Computed values

As measured, Li2MgPb (Fm-3m) has a volume of 19.49 Å³/atom (diffraction). Li2MgPb [Fm-3m] was studied in DFT-LDA, where its mean atomic volume equals 18.6 Å³/atom.